Simulation summary

We ran r²SCAN+U fit to orders, Monte Carlo on CoFe3Al2O8 (C2221) (transition: Curie) and found that its T_C (energy-mapping method) is 158 K.

We ran hybrid DFT (HSE06) on Cs2F6Th (P-3, #147) and found that its V/N is 23.5 Å³ per atom.

When AuScSn (P63mc, #186) is calculated with DFT (r2SCAN), the rigidity modulus is 43 GPa and the Young's modulus (Y) is 112 GPa.

When Ru2Si (Pnma) is calculated with DFT (r2SCAN), the V/N is 13.0 Å³ per atom.

We ran DFT (r2SCAN) on LiPd (P-6m2, #187) and found that its magnetization M is 0.00 μB per atom.

We ran r²SCAN+rVV10 on MoTcO4Cl2 (P21/m) and found that its V/N is 20.9 Å³ per atom.

We ran hybrid DFT (HSE06) on CsF2Li (C2/c, #15) and found that its V/N is 18.2 Å³ per atom. When it is measured, the volume is 17.88 Å³/atom (diffraction).

When CaO6Sr3Ti (R-3c, #167) is calculated with DFT (r2SCAN), the formation energy is -3.23 eV/atom.

We ran DD-r²SCANH with spin-orbit coupling on La2TeI4 (C2/m) and found that its excess of the smallest direct bandgap over the fundamental bandgap at the DD-r2SCANH level is 0.26 eV.

When MoNi2P4W (P-6m2, #187) is calculated with DFT (r2SCAN), the calculated density is 8.07 g/cm3, the ΔE vs. competing phases is 0 meV atom⁻¹, the cohesive energy per atom is 5.12 eV/atom and the DOS at the Fermi level is 0.25 per eV per atom.

We ran DFT (r2SCAN) on C3NTi3V (Pm-3m, #221) and found that its B_0 is 287 GPa.

We ran DFT (r2SCAN) on Ge2IrLa (Cmcm, #63) and found that its formation energy is -0.90 eV/atom.

We ran DFT (r2SCAN) on F6Fe2Li (C2, #5) and found that its calculated density is 3.86 g/cm3, its ΔE vs. competing phases is 30 meV atom⁻¹, its cohesive energy per atom is 4.48 eV/atom and its DOS at the Fermi level is 0.16 per eV per atom.

When Na6TaNbSe8 (P-4) is calculated with hybrid DFT (HSE06), the calculated smallest valence-to-conduction band separation at the same k-point is 2.27 eV, the calculated density is 4.09 g/cm3 and the ΔE vs. competing phases is 2 meV atom⁻¹.

We ran DFT-PBE on Cu2MnSn (Fm-3m, #225) and found that its formation energy is 0.11 eV/atom.

When Cr3Mn5As8 (C2/m) is calculated with DFT (r2SCAN), the formation energy is -0.44 eV/atom.

We ran DFT (r2SCAN) on Ni3IrGe3Sb (Pm) and found that its rigidity modulus is 58 GPa and its Young's modulus (Y) is 153 GPa.

When common salt is calculated with DFT-PBE, the calculated density is 2.10 g/cm3, the ΔE vs. competing phases is -657 meV atom⁻¹ and the cohesive energy per atom is 3.10 eV/atom. In the lab, it shows a density of 2.2 g/cm³ (halite) and a cohesive energy of 3.2 eV per atom.

When As3Li5Mo (P-1, #2) is calculated with DFT (r2SCAN), the V/N is 18.1 Å³ per atom.

When BrCl5V3 (Cm, #8) is calculated with DFT (r2SCAN), the formation energy is -1.58 eV/atom.

When Ga2SSe2 (Imm2, #44) is calculated with hybrid DFT (HSE06), the calculated VBM–CBM gap is 2.45 eV.

When LiF (Fm-3m) (compare: elements) is calculated with RPBE, the V_0 (RPBE) is 8.98 Å³ per atom and the RPBE enthalpy of formation ΔH_f at 0 K is -2.837 eV/atom. Experimentally, it has a volume of 8.17 Å³/atom (diffraction) and a formation enthalpy of -3.172 eV/atom (rock-salt).

When AgCsI3 (I4/mmm, #139) is calculated with r²SCAN+rVV10, the magnetization M is 0.00 μB per atom.

We ran DFT (r2SCAN) on Ni5Rb2Se5 (Immm, #71) (remark: the magnetic order is undecided) and found that its maximum local magnetic moment is 0.95 Bohr magnetons, its magnetization is 0.25 T, its absolute DOS spin polarization at E_F is 39 % and its energy gain of the FM state over the most stable alternative spin configuration is 2 meV per magnetic atom.